[hybrid DFT (HSE06)] trigonal HfNb3Si2C6 [P3m1]: electronic density of states near the Fermi level (within about 0.4 eV) = 0.285 states/eV per atom, shear modulus (VRH average) = 79.15 GPa, Young's modulus (Voigt–Reuss–Hill average) = 209.6 GPa, C11 = 340.8 GPa, C12 = 125.6 GPa, C13 = 127.7 GPa
[DFT (PBEsol)] MgZnTe2 [P3m1]: mean atomic volume = 30.6 Å3/atom
[hybrid DFT (HSE06)] hexagonal YRh3Sn2 [P6mm]: mean atomic volume = 19.5 Å3/atom
[r²SCAN+rVV10] rhombohedral NiMoO3 [R-3], (0001) biaxial strain, ε = -1%: magnetic moment = 0.21 μ_B/atom
[WC] Ag4H3F [I4/mmm]: electronic density of states near the Fermi level (within about 0.2 eV) = 0.058 states/eV per atom
[r²SCAN+D3(BJ)] trigonal GeZr4S3Se7 [P3m1] (remark: doubtful: the gap is so narrow that the bands may be crossed or inverted): theoretical bandgap energy = 0.10 eV
[r²SCAN+D4] hexagonal GaP (remark: without LO-TO splitting): highest phonon wavenumber at q = 0 (without LO–TO splitting) = 381 1/cm [experiment: GaP (zincblende, F-43m): highest zone-centre phonon = 365 cm⁻¹ (quoted experimental phonon frequency)]
[MACE-MPA-0 (machine-learned potential)] hexagonal Zr6CoSe2 [P-62m] (remark: without LO-TO splitting): highest phonon wavenumber at q = 0 (without LO–TO splitting) = 205 1/cm
[hybrid DFT (HSE06)] orthorhombic AlBNP [Pmc2_1], (100) biaxial strain, ε = -1.5%: theoretical minimum direct band gap = 1.747 eV
[DFT (r2SCAN)] monoclinic BaHfAs2O8 [C2/m]: ΔHf = -2.42 eV/atom
[DFT (LDA)] orthorhombic TiCu2Ir [Pmm2]: electronic density of states near the Fermi level (within about 0.2 eV) = 0.558 states/eV per atom, average vF = 3.420 10⁵ m/s
[DFT (PBEsol)] Fe5NiGa2 [I4/mmm] (remark: doubtful: the cell and its end members may not have kept one structure): enthalpy of mixing ΔH_mix from the Pm-3m end members Fe3Ga and Ni3Ga = 12.40 meV atom⁻¹